Computed values

crystal	space group	case	theory	largest driving force to decompose in water at pH 14 from 0.6 to 1.5 V [eV per atom]	largest share of its atoms other than O and H that dissolve or leave as gas at pH 14 from 0.6 to 1.5 V [%]	volume of the solids with oxygen that it turns into where it is least stable at pH 14 from 0.6 to 1.5 V, over its own
Mn2ScO5(OH)	Cm	pH: 14	a Pourbaix diagram (r2SCAN, with tabulated energies of ions and oxides)	0.10	67	0.3